First-principles data

With PET-OMat-S (machine-learned potential), we obtain for Pd2CuGa [P4/mmm] a GH of 55.72 GPa, a modulus of elasticity (Hill average) of 148.5 GPa, a c11 of 212.3 GPa, a c12 of 109.9 GPa, a c13 of 127.3 GPa and a c33 of 180.3 GPa.

Calculations on trigonal Fe₃LaO₉Sr₂ [#164] (-0.5% (0001) biaxial strain) with GGA-PBEsol yield a magnetization M of 0.64 μB/atom.

With HSE, we obtain for MgHgZn2TeSe3 [Cm] (-3% biaxial strain in the (001) plane) a calculated direct band gap of 1.702 eV, an orientationally averaged effective hole mass (harmonic average) of 0.298 m_e, a strain energy per atom of 9.670 meV atom⁻¹ and an avg. in-plane stress (+ = tension) of -1.905 GPa.

Calculations on rhombohedral AgNi₂Sn₄ [#166] with HSE yield a calculated bandgap of 0.00 eV.

With Stillinger-Weber (force field), we obtain for tetragonal Hg₄SSe₂Te [#115] a cell volume per atom of 28.6 Å³/atom.

Calculations on monoclinic AlO₄W [#12] (-1.2% (001) biaxial strain) with HSE yield a cell volume per atom of 9.7 Å³/atom. When unstrained AlO4W (C2/m) is measured, the volume is 9.78 Å³/atom (diffraction).

Calculations on hexagonal CrS [#194] with vdW-DF-cx (remark: not the ground state) yield a magnetization M of 1.28 μB/atom.

With r²SCAN, we obtain for tetragonal AgMn₂Ta₃ [#123] an incompressibility of 204 GPa.

Calculations on monoclinic HgLi₂SSe₃Si [#8] (Cm atomic arrangement with 50% mixed pairs) with PBE0 (remark: doubtful: it includes the strain energy of another functional's geometry) yield an energy relative to the Cm ordering with 67% unlike pairs of -0.166 meV atom⁻¹.

Calculations on tetragonal PtV [#129] with GGA-PBEsol yield a DOS within ~0.2 eV of EF of 0.856 states/eV per atom and a Fermi-surface average of vF of 3.483 10⁵ m/s.

With HSEsol, we obtain for monoclinic Ga₂Ni₆Zn [#12] a DOS within ~0.2 eV of EF of 0.448 states/eV per atom.

Calculations on trigonal CsO₈ScSe₂ [#164] (using the ScTlSe₂O₈ cell parameters) with GGA-PBEsol yield an average electron effective mass of 0.62 m_e.

Calculations on NbGeSi2O8 [Pm] with MACE-MPA-0 (machine-learned potential) yield an incompressibility of 231 GPa.

With evGW0@r2SCAN, we obtain for triclinic HKP [#1] (uniaxial strain ε = +3% along [100]) a calculated bandgap of 4.11 eV.

Calculations on trigonal CrO₈RbS₂ [#147] with HSE (remark: doubtful: it includes the strain energy of another functional's geometry) yield a formation energy from the elements of -1.87 eV/atom.

Calculations on β-MnO₂ ((001) in-plane biaxial strain of +1.5%, no out-of-plane cell relaxation) with DFT-LDA yield a magnetization M of 0.00 μB/atom.

With RPA@r2SCAN, we obtain for orthorhombic Bi [#62] (initial structure: P21/m) (remark: doubtful: it includes the strain energy of another functional's geometry) a ΔE relative to Pnma of 0.25 meV atom⁻¹.

Calculations on Ba2ZnHgO4 [P2/m] with GGA-PBEsol yield a GH of 12.22 GPa, a modulus of elasticity (Hill average) of 34.07 GPa, a VRH Poisson's ratio of 0.394, a longitudinal wave velocity of the polycrystalline aggregate of 3.544 km s⁻¹ and a transverse acoustic velocity vT in polycrystalline form of 1.483 km s⁻¹.

Calculations on KTlO [C2/m] (-2.4% uniaxial strain along [010]) with GGA-PBEsol yield an a of 12.94 Å, a unit-cell parameter b of 3.518 Å, a lattice parameter c of 6.279 Å, a crystallographic density Dx of 6.328 g/cm3, a mean nearest-neighbor separation of 2.449 Å and a shortest center-to-vertex distance in the Tl coordination polyhedron of 2.357 Å. As measured, KTlO (C2/m) has a = 12.87, b = 3.621, c = 6.286 Å (structure determination, on the paper's own axes).

With GGA-PBEsol, we obtain for trigonal HfLaO₆Sb [#149] (+0.5% (112̄0) biaxial strain) an energy at which optical absorption first reaches 10 per micrometre of 4.236 eV, a reflectance at 589 nm of 13.18 %, a real part of the complex refractive index at 589 nm of 2.140, an absorption index k at 589 nm of 0.000, a real part of the complex refractive index at 193 nm of 2.674 and an absorption index k at 193 nm of 0.720.

With SevenNet-l3i5 (machine-learned potential), we obtain for tetragonal AlCu₂ [#139] (using the Ni₂Al cell parameters) a GH of 39.28 GPa, a modulus of elasticity (Hill average) of 109.2 GPa, a c11 of 198.8 GPa, a c12 of 170.5 GPa, a c13 of 158.9 GPa and a c33 of 161.4 GPa.

Calculations on MnFe2PtNi2 [C2/m] with r²SCAN yield a magnetization M of 1.92 μB/atom.

Calculations on cubic CSe₂ [#205] with rVV10 yield a formation energy from the elements of 1.48 eV/atom.

With MACE-MPA-0 (machine-learned potential), we obtain for TaRuCoGa [P-42m] a transverse acoustic velocity vT in polycrystalline form of 2.762 km s⁻¹ and a Debye temperature from elastic constants of 382.6 K.